| formula | space group | system | theory | remark | result | observed |
|---|---|---|---|---|---|---|
| rhombohedral GeSi₄ | R3̄m | +3.6% shear strain between [11-20] and [1-100] | GGA-PBEsol | - | mean distance to the nearest neighbour 2.352 Å; shortest distance from Ge to its first shell of neighbours 2.368 Å; longest distance from Ge to its first shell of neighbours 2.402 Å | - |
| HfSSe | P21/m | -1.6% uniaxial strain along [001] | PBE+D3(BJ) | - | volume 22.8 Å³/atom | - |
| O3-type NaCrS2 | R-3m | - | GGA-PBEsol | - | largest spin moment on one atom 2.889 μB | ordered moment 3 μB (O3-type layered, rhombohedral, for Cr, quoted experimental value) |
| RuCo2NiSi8 | P4/mmm | - | SCAN | doubtful: it includes the strain energy of another functional's geometry | formation energy -0.38 eV/atom | - |
| Ge4C | I-4m2 | - | GGA-PBEsol | - | formation energy 0.45 eV/atom | - |
| GeSi2O6 | C2/c | - | GLLB-SC | - | hole mass (harmonic mean over directions) 2.445 m_e | - |
| rhombohedral Na₃SbSeS₃ | R3m | -1.5% biaxial strain in the (0001) plane | GGA-PBE | - | hole mass (harmonic mean over directions) 0.958 m_e; energy relative to the unstrained cell 1.209 meV/atom; mean in-plane stress, positive in tension -0.534 GPa | - |
| monoclinic SnGe₃TeSe₃ | Pm | +1.6% biaxial strain in the (001) plane | optB86b-vdW | - | hole mass (harmonic mean over directions) 0.443 m_e | - |